| formula | symmetry | case | method | result | lab value |
|---|---|---|---|---|---|
| cubic BaSrHfZrO6 | #216 | - | DFT-r2SCAN | volumetric mass density 6.80 g/cm³; energy relative to competing phases 26 meV per atom; cohesive energy of the solid 6.89 eV atom⁻¹ | - |
| beta-bismuth monoiodide | #12 | gap: HSE06, wavelength: 589, thickness: 500 | r²SCAN+D4 with independent particles and HSE06's gap, at 589 nm | RI at 589 nm 3.69; birefringence at 589 nm 0.263 | - |
| monoclinic potassium tetrafluoroferrate(III) (KFeF4) | #14 | - | r²SCAN+rVV10 | volume per atom 14.0 Å³ per atom | KFeF4 (Pmn21): volume 15.11 Å³/atom (diffraction) |
| monoclinic CuMnO3 | #8 | - | DFT-r2SCAN | ΔE_f -1.43 eV atom⁻¹ | - |
| rhombohedral CrMoO3 | #148 | - | r²SCANh | maximum on-site magnetic moment 2.37 μ_B; volume magnetization μ_0M 0.00 T | - |
| monoclinic cesium tetrachloroferrate(III) (CsFeCl4) | #12 | - | r²SCAN+U+rVV10 | maximum on-site magnetic moment 3.93 μ_B; volume magnetization μ_0M 0.00 T; energy advantage of parallel spin alignment over the best alternative arrangement -102 meV per magnetic atom | - |
| Ba2VSb2 | Ibam | - | r²SCAN+rVV10 | ΔE_f -0.89 eV atom⁻¹ | - |
| BaZn | Cmcm | - | DFT-PBE | volumetric mass density 4.73 g/cm³; energy relative to competing phases -3 meV per atom; cohesive energy of the solid 1.67 eV atom⁻¹; DOS at E_F 0.86 per eV per atom | - |